Simulation summary

## LaZnNiGe2 [I-4m2]
LDA results
near-Fermi-level density of states (DOS, window half-width ≈ 0.2 eV): 0.299 states/eV per atom

## Sc2Zn(100) surface [I4/mmm], 9.8 Å thick
TM results
near-Fermi-level density of states (DOS, window half-width ≈ 0.2 eV): 1.320 states/eV per atom

## TaNb3O10 [P1], F substituting for O (site 2 of 10), 1 in 20
r²SCAN results
unit-cell parameter a: 3.825 angstrom
cell parameter along the b axis: 6.787 angstrom
length of lattice vector c: 7.832 angstrom
⟨dNN⟩ at the dopant site: 2.099 angstrom
atomic volume change ΔΩ/Ω0: -0.209 %

## FrAgSnCl2F4 [C2]
HSE06 results
me*: 0.58 m_0

## CoNi [P-6m2]
LDA results
near-Fermi-level density of states (DOS, window half-width ≈ 0.2 eV): 1.083 states/eV per atom
average Fermi velocity: 2.992 10⁵ m/s
spin polarisation near the Fermi level: -70.68 %
largest local magnetic moment (spin contribution): 1.598 Bohr magnetons
expt.: CoNi (alloy, Fm-3m): ordered moment 1.8 μB (for Co, neutron diffuse scattering)

## Ta10W(001) surface [C2/m], 18.5 Å thick
LDA results
vacuum work function: 3.73 eV

## fcc neptunium dihydride, Zr on the Np site (Zr(Np)), substituted fraction x = 1/8
GGA-PBEsol results
remark: not the ground state
unit-cell parameter a: 5.098 angstrom
average of the 8 shortest interatomic distances from the doping site: 2.078 angstrom
atomic volume change ΔΩ/Ω0: -2.513 %

## molybdenum(IV) oxide (MoO2), (110) surface slab, around 10 angstroms thick, outermost oxygen swapped out for selenium
HSE06 results
calculated energy band gap: 0.00 eV

## Y4Pd2Ag [R-3m], In on the Pd site (In(Pd)), substituted fraction x = 1/8
r²SCAN results
unit-cell parameter a: 5.005 angstrom
length of lattice vector c: 24.27 angstrom
average of the 8 shortest interatomic distances from the doping site: 3.200 angstrom
atomic volume change ΔΩ/Ω0: 1.812 %

## Sc3SnN2 [P63/mmc], O on the N site (O(N)), substituted fraction x = 1/12
r²SCAN results
near-Fermi-level density of states (DOS, window half-width ≈ 0.4 eV): 0.259 states/eV per atom

## Cd5STeSe3 [Pm]
LDA results
remark: doubtful: it includes the strain energy of another functional's geometry
E_f: -0.48 eV atom⁻¹

## ordered In0.5Al0.5P0.25Sb0.75(010) surface [Cm], 4.4 Å thick
HSE06 results
calculated Eg^dir: 2.225 eV

## CaNbVO6 [Cm]
r²SCAN results
remark: doubtful: the cells may differ in a second way, such as a distortion that only some of them made, so their differences needn't come from the stated change
mean interatomic distance between vanadium and its 5 nearest neighbouring atoms: 1.861 angstrom
mean interatomic distance between niobium and its 5 nearest neighbouring atoms: 1.959 angstrom

## CsAgCdTe2 [I-4m2], (100) surface, 6.8 Å film
HSE06 results
calculated energy band gap: 0.96 eV

## tetragonal scheelite bismuth vanadium tetraoxide, As on the Bi site (As(Bi)), substituted fraction x = 1/4
r2SCAN+SOC results
ΔE_sub: 0.82 eV

## Mg4Pd3Au(11-20) surface [R-3m], 6.7 Å thick
GGA-PBEsol results
E_surf: 1.17 J/m2

## ordered NbCoSi0.5Ge0.5 [P-4m2]
LDA results
remark: doubtful
directionally averaged hole effective mass (harmonic mean): 0.549 m_0

## CoWP2 [P63/mmc]
LDA results
near-Fermi-level density of states (DOS, window half-width ≈ 0.4 eV): 0.413 states/eV per atom

## ordered Hf0.5Ti0.5Br3 [P-31m]
MS-PBEl results
remark: doubtful: it includes the strain energy of another functional's geometry
E_f: -1.33 eV atom⁻¹

## Fe4Pt2Pd3(100) surface [C2/m], 16.0 Å thick
r²SCAN results
remark: doubtful
spin polarisation near the Fermi level: -72.60 %

## NbWOs6 [P-3m1]
r²SCAN results
unit-cell parameter a: 5.541 angstrom
length of lattice vector c: 8.850 angstrom
ρ: 20.01 g/cm3
mean nearest-neighbour distance: 2.685 angstrom
mean interatomic distance between niobium and its 12 nearest neighbouring atoms: 2.767 angstrom

## K4TlInCl6 [C2/m]
HSE06 results
calculated energy band gap: 4.27 eV

## ordered MgSn0.5Si0.5P2 [I-4], Ge on the Sn site (Ge(Sn)), substituted fraction x = 1/8
MS1 results
remark: doubtful: it includes the strain energy of another functional's geometry
ΔE_sub: 0.00 eV

## BiTeS(001) surface [C2/m], 22.5 Å thick
HSE06 results
calculated Eg^dir: 0.605 eV